First-principles data

1. EuIrSn2 [Cmcm], (010) surface, 16.5 Å film: HISS theoretical bandgap energy 0.0 eV
2. FeIr2Ni [I-4m2], (100) surface, 5.5 Å film: DFT-PBEsol work function φ 5.2 eV
3. Nb5WCN5 [Cm], neutral N vacancy defect (site 3 of 5), 36-atom cell: TASK density of states within about 0.4 eV of the Fermi energy 0.212 states/eV per atom
4. ScPtGe [Pnma]: DFT-PBEsol mean atomic volume 17 A^3/atom
5. InB4PSb4 [I-4], neutral native In interstitial, 30-atom cell, from the pure elements: N12 (remark: doubtful: it includes the strain energy of another functional's geometry) formation enthalpy 3.6 eV
6. In7FeP8 [Fmm2], close pair: DFT-HSE06 (remark: doubtful: the cells may be in different spin or electronic states, so their differences needn't come from the stated change) E(pair) − E(isolated defects) 3.522 eV
7. ordered YAs0.75Sb0.25 [Cmmm], Te incorporated on the As sublattice (site 1 of 2), 1 in 12: mBEEF density of states within about 0.4 eV of the Fermi energy 0.117 states/eV per atom
8. Mg7ZnO8 [P4/mmm], neutral O vacancy (site 1 of 4), 32-atom cell: DFT-r2SCAN mean outward NN displacement Δr around the defect -0.032 angstrom, largest host-atom relaxation distance 0.472 angstrom
9. Au3CuSn4 [P-3m1], neutral Au vacancy (site 4 of 4), 48-atom cell: PBEsol+D3(BJ) density of states within about 0.4 eV of the Fermi energy 0.371 states/eV per atom
10. Rh3In4 [R-3m], neutral Rh vacancy defect (14-fold site), 28-atom cell: BEEF-vdW density of states within about 0.4 eV of the Fermi energy 0.483 states/eV per atom
11. Mo2AsP2 [Cm]: DFT-HSE06 (remark: doubtful: it includes the strain energy of another functional's geometry) heat of formation -0.5 eV per atom
12. YZn2Ga2 [I4/mmm], La incorporated on the Y sublattice, 20% La: DFT-r2SCAN (remark: doubtful: the k-mesh, or the interpolation on it, may be too coarse) length of lattice vector a 4.131 angstrom, c-axis length 10.70 angstrom
13. In3PAs2 [P2_1], Mg incorporated on the In sublattice (site 2 of 3), 1 in 12: DFT-HSE06 theoretical largest energy gap near the Fermi level 0.800 eV, theoretical E_gap (HOMO-LUMO) 0.000 eV; vs lab value: undoped In3PAs2 (alloy, F-43m): band gap 0.7 eV (0 K, transmission edge and photoluminescence)
14. Pd2TlSe3 [P-3m1]: DFT-r2SCAN length of lattice vector a 7.412 angstrom
15. PtZn7 [Fm-3m], Ni incorporated on the Pt sublattice, 1 in 4: DFT-HSE06 density of states within about 0.4 eV of the Fermi energy 0.203 states/eV per atom
16. TiV2Mo [Fm-3m], (110) surface, 6.5 Å film: DFT-r2SCAN density of states within about 0.2 eV of the Fermi energy 1.489 states/eV per atom